| compound | symmetry | system | measured | theory | remark | result |
|---|---|---|---|---|---|---|
| L12 PbPd₃ | - | - | - | r2SCAN meta-GGA | doubtful: the average over energy may be far from the value at the Fermi level itself, and can even change the other way | electronic DOS in a window of about ±0.2 eV centered on the Fermi energy 0.334 states/eV per atom |
| CaO | - | at 20 GPa | CaO (Fm-3m) at ambient pressure: volume = 13.91 Å³/atom (diffraction) | DFT (PBEsol) | - | atomic volume 11.9 Å³/atom |
| LiI | Fm-3m | - | formation enthalpy = -270.3 kJ/mol (cubic, 298 K) | DFT (PBEsol) | - | formation energy from the elements -1.39 eV atom⁻¹ |
| A15 SnV₃ | No. 223 | - | - | r2SCAN meta-GGA | - | electronic DOS in a window of about ±0.2 eV centered on the Fermi energy 1.290 states/eV per atom |
| B2 RuSi | - | +1.5% uniaxial strain along [110], other dimensions held | - | DFT (PBE) | - | frequency of the lowest Γ-point optical mode (negative values denote imaginary frequencies) 188.4 1/cm |
| LiISe₃ | No. 173 | - | - | PBEsol+D3 | - | frequency of the lowest Γ-point optical mode (negative values denote imaginary frequencies) 23.39 1/cm |
| rock-salt ScS | Fm-3m | +3% biaxial strain in the (111) plane, other dimensions held | - | r2SCAN meta-GGA | - | product of resistivity and electron mean free path in the ab plane 9.170 10⁻¹⁶ Ω m²; out-of-plane (c-axis) ρλ product 9.201 10⁻¹⁶ Ω m²; energy relative to the unstrained structure 22.51 meV atom⁻¹; mean in-plane normal stress in the tension-positive convention 6.296 GPa |
| CsBr₂F | No. 123 | +1% biaxial strain in the (001) plane | - | AM05 | - | energy relative to the unstrained structure 0.607 meV atom⁻¹; mean in-plane normal stress in the tension-positive convention 0.261 GPa |
| Ti2TaWN2 | P4mm | - | - | r2SCAN meta-GGA | - | formation energy from the elements -0.62 eV atom⁻¹ |
| rock-salt PbTe | No. 225 | - | shear modulus = 22.6 GPa, Young's modulus = 58 GPa, Poisson's ratio = 0.26, longitudinal speed of sound = 2900 m/s (NaCl type), transverse speed of sound = 1610 m/s (300 K, ultrasonic pulse-echo) | DFT (PBEsol) | - | modulus of rigidity (Hill average) 27.37 GPa; Young's modulus (Voigt–Reuss–Hill average) 68.27 GPa; Voigt-Reuss-Hill Poisson ratio ν_VRH 0.247; v_L (polycrystal) 3.131 km s⁻¹; aggregate shear-wave velocity V_S 1.815 km s⁻¹ |
| CsCl-type MoTa | - | - | - | revPBE | - | theoretical band gap 0.00 eV |
| ordered Ge₀.₂₅Si₀.₇₅ | No. 156 | -1.5% uniaxial strain along [0001] | - | DFT (PBEsol) | doubtful: the gap is so narrow that the bands may be inverted | directionally averaged hole effective mass (harmonic mean) 0.204 mₑ |
| YGaN2 | P3m1 | -0.75% biaxial strain in the (11-20) plane | - | HSE06@PBE | - | theoretical minimum direct band gap 2.201 eV |
| Zr2CN | P-6m2 | - | - | r2SCAN meta-GGA | - | electronic DOS in a window of about ±0.2 eV centered on the Fermi energy 0.223 states/eV per atom |
| zinc-blende Si₀.₅Ge₀.₅ | No. 216 | -0.8% biaxial strain in the (001) plane | - | PET-OMat-S (machine-learned potential) | - | atomic volume 21.7 Å³/atom |
| Cr3Si-type Mo₃Si | - | - | band gap = 0 eV (a metal, no gap) | SCAN | - | theoretical band gap 0.00 eV |
| AlB2-type YB2 | P6/mmm | - | - | DFT-LDA | without LO-TO splitting | maximum zone-center phonon frequency (no LO-TO splitting) 639 1/cm |
| hexagonal ReB₂ | - | - | a = 2.9, c = 7.478 Å (hexagonal, powder), density = 12.669 g/cm³ (X-ray) | DFT (PBEsol) | - | lattice parameter along the a axis 2.892 Å; length of lattice vector c 7.449 Å; density 12.79 g/cm³; nearest-neighbor distance averaged over all atoms 1.952 Å; shortest center-to-vertex distance in the B coordination polyhedron 1.818 Å; maximum first-shell B–neighbour separation r_max 1.818 Å |
| SiC | No. 156 | +1% uniaxial strain along [1-100] | - | Tersoff (force field) | - | energy relative to the unstrained structure 1.428 meV atom⁻¹; uniaxial stress (+ tensile, − compressive) 4.322 GPa |
| Li2O | Fm-3m | - | - | DFT-LDA | - | average electron effective mass 0.50 mₑ |
| rock-salt LuS | - | -0.75% biaxial strain in the (001) plane | - | r2SCAN meta-GGA | - | basal-plane ρ_e-ph at 300 K 27.70 μΩ-cm; ρ_ph(300 K) along c 30.44 μΩ-cm; e-ph coupling constant 0.958; mean free path l_e of conduction electrons at 300 K 3.362 nm |
| VZr2CN2 | I4mm | - | - | MACE-MPA-0 (machine-learned potential) | - | bulk elastic modulus 233 GPa |
| CaF2-type CoSi₂ | - | at 5 GPa | - | LDA (VWN) | - | electronic DOS in a window of about ±0.2 eV centered on the Fermi energy 0.329 states/eV per atom; ⟨v_F⟩ 7.693 10⁵ m/s |
| w-BN | - | +0.8% biaxial strain in the (11-20) plane | BN (hexagonal (layered), P63/mmc): smallest direct gap = 6.42 eV (film, 300 K, photocurrent excitation spectroscopy) | GFN1-xTB (tight binding) | - | theoretical minimum direct band gap 9.391 eV |
| Au₃Cd | No. 221 | - | - | DFT-LDA | - | C44 35.88 GPa; Voigt-Reuss-Hill Poisson ratio ν_VRH 0.428; v_L (polycrystal) 3.414 km s⁻¹; aggregate shear-wave velocity V_S 1.210 km s⁻¹; elastic-constant Debye temperature T_D 158.8 K |
| SnSrP | No. 129 | - | - | RPBE+D3 | - | atomic volume 29.4 Å³/atom |
| cristobalite-type BPO₄ | - | at 16 GPa | BPO4 (I-4) at ambient pressure: volume = 10.38 Å³/atom (diffraction) | MACE-MPA-0 (machine-learned potential) | - | atomic volume 9.0 Å³/atom |
| PtRb₂Si₂ | No. 164 | - | - | DFT (PBEsol) | - | frequency of the lowest Γ-point optical mode (negative values denote imaginary frequencies) 15.14 1/cm |
| GaBAs₂ | No. 160 | - | - | MACE-MPA-0+D3(BJ) (machine-learned potential) | - | atomic volume 18.1 Å³/atom |
| matlockite-type SrFCl | - | - | - | DFT (PBE) | - | theoretical band gap 5.97 eV |
| AgCo₂Al | No. 123 | - | - | DFT-LDA | - | electronic DOS in a window of about ±0.2 eV centered on the Fermi energy 1.163 states/eV per atom; ⟨v_F⟩ 2.020 10⁵ m/s; spin polarization ratio near the Fermi energy -70.46 %; largest local spin magnetic moment μ_spin 0.928 μB |
| Cu₃SbTe₄ | No. 215 | - | - | DFT-LDA | - | formation energy from the elements 0.05 eV atom⁻¹ |